Calculated properties

Measurements on the (110) surface of TiO2 (P42/mnm) find an ionisation energy of 8 eV ((110) face). We ran RPBE on a (110)-oriented surface of rutile titania (space group P42/mnm) (slab thickness = 6.6 Å) and found that its valence band maximum below the vacuum level is 7.13 eV. When a (100)-oriented surface of orthorhombic barium hydride (slab thickness = 13.3 Å) is calculated with HSE06@PBE, the calculated lowest direct band-gap energy E_dir is 4.047 eV. When Li3TlSe3 (space group Pm-3m) is calculated with PET-MAD-S 1.6 (machine-learned potential), the isotropic Poisson ratio (VRH) is 0.266, the polycrystalline longitudinal elastic wave velocity v_l is 3.825 km s⁻¹, the polycrystalline transverse sound velocity is 2.160 km s⁻¹ and the Debye temperature from elastic constants is 246.3 K. We ran PBEsol on Se substituting for N in a sheet of BN (1 in 16) (remark: doubtful) and found that its valence band maximum below the vacuum level is 3.15 eV. When monoclinic MgCdSeS (space group Cm) is calculated with PBE+D3(BJ), the directionally averaged hole effective mass (harmonic mean) is 0.447 m0. We ran r²SCAN+SOC on a (110) film of RuAl (about 11 Å thick) and found that its vacuum work function is 4.77 eV. When a (0001) film of Fe (about 10 Å thick, with Co for the outermost Fe) is calculated with r²SCAN, the magnetization M is 2.29 μB per atom. We ran PBEsol on Cd substituting for In in Sc2InN3 (space group P-3m1) (1 in 8) (remark: doubtful) and found that its energy of substitution is 1.54 eV. When tetragonal Fe4Co (space group I4/mmm) is calculated with r²SCAN+rVV10, the magnetization M is 2.49 μB per atom. We ran WC on tetragonal Sr2TiVO6 (space group P4/mmm) (remark: doubtful: the smearing may have much effect on the result) and found that its magnetization M is 0.09 μB per atom. When a (110)-oriented surface of cubic YCu (space group Pm-3m) (slab thickness = 14.7 Å) is calculated with WC (remark: doubtful: it includes the strain energy of another functional's geometry), the surface energy per unit area is 1.20 J m-2. When a sheet of AuBr (space group P42/ncm) (1 layer) is calculated with PBE+D3(BJ), the electron effective mass m* is 1.62 m0. When monoclinic Mg2Ti3SnO10 (space group Cm) is calculated with PBEsol (remark: doubtful), the directionally averaged hole effective mass (harmonic mean) is 1.158 m0. We ran RPBE on L12 Ag3Au and found that its electronic DOS in a window of about ±0.4 eV centered on the Fermi energy is 0.282 states/eV per atom, its isotropic shear modulus μ (Hill approximation) is 23.95 GPa, its E_VRH is 65.32 GPa and its alloy formation energy referenced to the Fm-3m phases of gold and silver is -43.17 meV atom⁻¹. We ran PBE on a neutral Nb-on-Y antisite (site 2 of 2) in Y2TaNbO8 (space group P2) (24-atom cell, from the pure elements) and found that its E_form is 5.37 eV. When a neutral Ge-on-Si antisite (next to 4 Si) in SiGe (space group P-3m1) (under -1.2% of biaxial strain in the (0001) plane, 32-atom cell, Si-rich) is calculated with LDA (remark: doubtful: it includes the strain energy of another functional's geometry), the E_form is -0.08 eV. When a neutral S vacancy (site 2 of 4) in W3MoS8 (space group P-6m2) (48-atom cell, from the pure elements) is calculated with rVV10, the E_form is 3.25 eV. We ran SevenNet-0 (machine-learned potential) on a neutral carbon-site vacancy in antiperovskite Sc3AlC (40-atom supercell, elemental reference states) and found that its E_form is 2.11 eV. We ran PBEsol on a neutral N vacancy in willemite-II Si3N4 (space group I-43d) (28-atom cell, N-rich) (remark: doubtful: it includes the strain energy of another functional's geometry) and found that its E_form is 5.50 eV. We ran PBE0@PBE on a (110)-oriented surface of orthorhombic HfGeTe4 (space group Cmc21) (slab thickness = 7.7 Å) and found that its EA is 3.83 eV. We ran PBEsol+D3(BJ) on a sheet of InAlSe2 and found that its EA is 3.75 eV. We ran PBE on neutral vanadium on the germanium site in cubic VGe3 (space group Pm-3n) (supercell of 32 atoms) (remark: doubtful) and found that its electronic DOS in a window of about ±0.4 eV centered on the Fermi energy is 0.691 states/eV per atom, its spin polarization ratio near the Fermi energy is -2.57 %, its net spin magnetization integrated over the cell is 10.76 Bohr magnetons and its maximum atom-resolved spin moment is 1.460 Bohr magnetons. We ran GFN1-xTB (tight binding) on a neutral S vacancy (site 1 of 3) in W2S3Se (space group P3m1) (24-atom cell) and found that its calculated largest E_g near the Fermi energy is 0.204 eV and its calculated E_LUMO − E_HOMO is 0.204 eV. We ran PBEsol on a (311)-oriented surface of cubic CoCu2 (space group Fm-3m) (slab thickness = 4.9 Å) (remark: doubtful: the cells may differ in a second way, such as a distortion that only some of them made, so their differences needn't come from the stated change) and found that its vacuum work function is 4.43 eV. When a (11-20)-oriented surface of trigonal GaAlN2 (space group P3m1) (slab thickness = 7.9 Å) is calculated with HSE06@PBE, the calculated E_g is 3.44 eV. We ran PET-OMAD-S (machine-learned potential) on a (11-20)-oriented surface of trigonal InGaAsSb (space group P3m1) (slab thickness = 6.6 Å) and found that its surface energy per unit area is 0.36 J m-2. Experiment gives AlP (F-43m) a band gap of 2.45 eV (300 K). We ran HSE06@PBE on zinc-blende aluminium phosphide and found that its calculated E_g is 2.34 eV. When a two-dimensional structure of orthorhombic Sb4S3Se3 (space group Pmn21) (1L) is calculated with PBE+D3(BJ), the energy of cleavage is 0.59 J m-2. When a (010)-oriented surface of orthorhombic FeNiB2 (space group Pmn21) (slab thickness = 10.2 Å) is calculated with revPBE, the vacuum work function is 4.05 eV. When a neutral Ni-on-Co antisite in CoNiGe2 (space group Pmn21) (32-atom cell) is calculated with PBE, the mean outward relaxation of the nearest neighbours around the defect is 0.015 Å and the greatest distance moved by any host atom is 0.108 Å. When rhombohedral PtSnMoSe6 (space group R3) is calculated with rev-vdW-DF2, the formation energy from the elements is -0.33 eV atom⁻¹. We ran LDA on orthorhombic MgSn (space group Pmmn) (remark: doubtful) and found that its mean magnitude of the group velocity on the Fermi surface is 8.946 10⁵ m/s.